orthorhombic ordered LaIn1.5Ga0.5Al2 (space group Amm2) was studied in PBEsol, where its bulk modulus equals 67 GPa.

Within SevenNet-l3i5 (machine-learned potential), tetragonal Cs2PbF2Cl2 (space group I4/mmm) is found to have a bulk modulus of 20 GPa.

Within MACE-MPA-0 (machine-learned potential), monoclinic ordered Mg0.25Hg0.75S0.5Se0.25Te0.25 (space group Cm) is found to have a bulk modulus of 35 GPa.

Ta2WC2Si (space group I4mm) was studied in MACE-MPA-0 (machine-learned potential), where its bulk modulus equals 255 GPa.

Na2ScPS4 (space group P2/m) was studied in HSE06, where its bulk modulus equals 57 GPa.

In2Ga2Al3Sb7 (space group R3m) was studied in PET-OMat-S (machine-learned potential), where its bulk modulus equals 42 GPa.

Within PET-OMAD-S (machine-learned potential), orthorhombic Ru3WO8 (space group Immm) is found to have a bulk modulus of 257 GPa.

Within PET-OMat-S+D3(BJ) (machine-learned potential), orthorhombic ordered ZnCl1.5Br0.5 (space group Pmm2) is found to have a bulk modulus of 18 GPa.

Within PBEsol, triclinic InAsSSe3 (space group P1) is found to have a bulk modulus of 21 GPa.

Within PET-MAD-S 1.6 (machine-learned potential), Ga2AlSbAs2 (space group C222) is found to have a bulk modulus of 65 GPa.

rhombohedral ZnLaLuSiO6 (space group R3) was studied in PBEsol, where its bulk modulus equals 169 GPa.

Within HISS, Na2Ga2SSe3 (space group C2) is found to have a bulk modulus of 35 GPa.

Within HSE06, NaSe2F2 (space group C2/m) is found to have a bulk modulus of 17 GPa.

YLu2ScO6 (space group P1) was studied in SevenNet-0 (machine-learned potential), where its bulk modulus equals 150 GPa.

Within HSE06, tetragonal PdIn2 (space group I4/mcm) is found to have a bulk modulus of 83 GPa.

Within PBEsol, tetragonal MgSc2CSn (space group P4/mmm) is found to have a bulk modulus of 98 GPa.

Within HSE06, hexagonal Li2AgAs (space group P6_3/mmc) is found to have a bulk modulus of 49 GPa.

Within PBEsol, tetragonal V5Co (space group P4/mmm) is found to have a bulk modulus of 214 GPa.

Within PET-OMat-S (machine-learned potential), rhombohedral Ca2Rh3Cd (space group R-3m) is found to have a bulk modulus of 97 GPa.

CsRbO2 (space group Imm2) was studied in PBEsol, where its bulk modulus equals 27 GPa.

trigonal Li2SrPbSb2 (space group P-3m1) was studied in SevenNet-l3i5 (machine-learned potential), where its bulk modulus equals 29 GPa.

Experimentally, MgSiO3 (R-3) has a bulk modulus of 212 GPa (ilmenite, Brillouin scattering). Within r2SCAN, akimotoite (magnesium metasilicate) (space group R-3) is found to have a bulk modulus of 216 GPa.

Within PBEsol, rhombohedral TiTaC (space group R3m) is found to have a bulk modulus of 198 GPa.

Within PET-OMat-S (machine-learned potential), orthorhombic NbMoB2 (space group Pmc2_1) is found to have a bulk modulus of 270 GPa.